Calculated properties

| formula | symmetry | case | functional | remark | result | measured |
|---|---|---|---|---|---|---|
| orthorhombic PtSi | - | - | r²SCAN | - | D(E) averaged from about 0.4 eV below to about 0.4 eV above EF 0.226 states/eV per atom | - |
| Ti₄Co₇Ge₆ | Im3̄m | - | PBEsol | - | lattice constant a 7.570 angstrom; D_calc 7.960 g/cm3; nearest-neighbor distance averaged over all atoms 2.439 angstrom | - |
| Ga₄N₂PAs | I4̄2m | - | r²SCAN | - | volume per atom 16.0 Å³/atom | - |
| Mo₄Re | C2/m | ε_biax = +1% in the (001) plane, all other strains zero | PBE | - | D(E) averaged from about 0.2 eV below to about 0.2 eV above EF 0.837 states/eV per atom | - |
| HfSSe | P3m1 | P3m1 configuration, 50% heteroatomic pairs | r2SCAN+D3(BJ) | - | E − E(P3m1 order, 25% unlike pairs) -2.409 meV atom⁻¹ | - |
| cubic ZrO₂ | Fm3̄m | - | PW91 | - | calculated energy gap 3.38 eV | band gap 5.8 eV (cubic fluorite, indirect) |
| RuIr | P6̄m2 | ε_biax = -3.6% in the (0001) plane, all other strains zero | PBE | without LO-TO splitting | highest phonon wavenumber at q = 0 (without LO–TO splitting) 242 cm-1 | - |
| WMoS4 | R3m | - | GFN1-xTB (tight binding) | doubtful: it relaxed to a cell whose proportions differ from the given one's by over 8% | calculated energy gap 0.94 eV | Mo0.5W0.5S2 (R3m): optical gap 1.87 eV (nanostructure, 1 layer, 295 K, reflectance contrast) |
| Ba₃AsPO₈ | R3m | under uniaxial strain of +4.5% in the [0001] direction | PBE | - | volume per atom 16.2 Å³/atom | - |
| β-Si3N4 | P63/m | started as P63 | PBE | - | calculated lowest direct bandgap 4.444 eV | Si3N4 (γ, spinel, Fd-3m): band gap 5.05 eV (direct) |
| CdInGaS₄ | P222 | - | PBEsol | - | shear modulus (VRH average) 19.71 GPa; Hill-averaged Young's modulus 51.18 GPa; νH 0.298; longitudinal sound speed in the polycrystalline material 4.010 km s⁻¹; vt (polycrystal) 2.151 km s⁻¹ | - |
| InFeSeTe | P3m1 | - | LDA | - | D(E) averaged from about 0.2 eV below to about 0.2 eV above EF 0.796 states/eV per atom; spin polarization around the Fermi energy -45.38 %; maximum site-projected spin moment 2.227 μB | - |
| Fe₁₁Ni | P6̄m2 | using the Ru₁₁Ni cell parameters | PBEsol | - | D(E) averaged from about 0.4 eV below to about 0.4 eV above EF 1.454 states/eV per atom; spin polarization around the Fermi energy -73.56 %; maximum site-projected spin moment 2.767 μB | - |
| Li₂Pd | R3m | - | PBE | - | E_form -0.29 eV atom⁻¹ | - |
| calcite-type LuBO₃ | - | ε_biax = +2% in the (0001) plane, all other strains zero | PBEsol | - | direction-averaged hole mass mh (harmonic mean) 1.324 mₑ; strain-induced change in total energy 10.53 meV atom⁻¹; ⟨σ∥⟩ (tension positive) 7.742 GPa | - |
| ScIn2GaO6 | R3 | - | PBE | doubtful: it includes the strain energy of another functional's geometry | E_form -2.02 eV atom⁻¹ | - |